* ordered CdSe₀.₅S₀.₅ in #160: r2SCAN's bands fitted to HSE06's (with spin-orbit coupling) band gap of the bands used, in HSE06 with spin-orbit coupling 1.60 eV
* SmScO3 in Pnma: PBE0 (remark: 4f levels left out) computed least direct gap 7.02 eV, computed band gap with spin-orbit coupling 7.00 eV [measured: SmScO3 (Pnma): optical gap = 5.55 eV (from extrapolating the direct absorption edge, at an unstated temperature, by spectroscopic ellipsometry, on a film), band gap = 5.55 eV (film, ellipsometry)]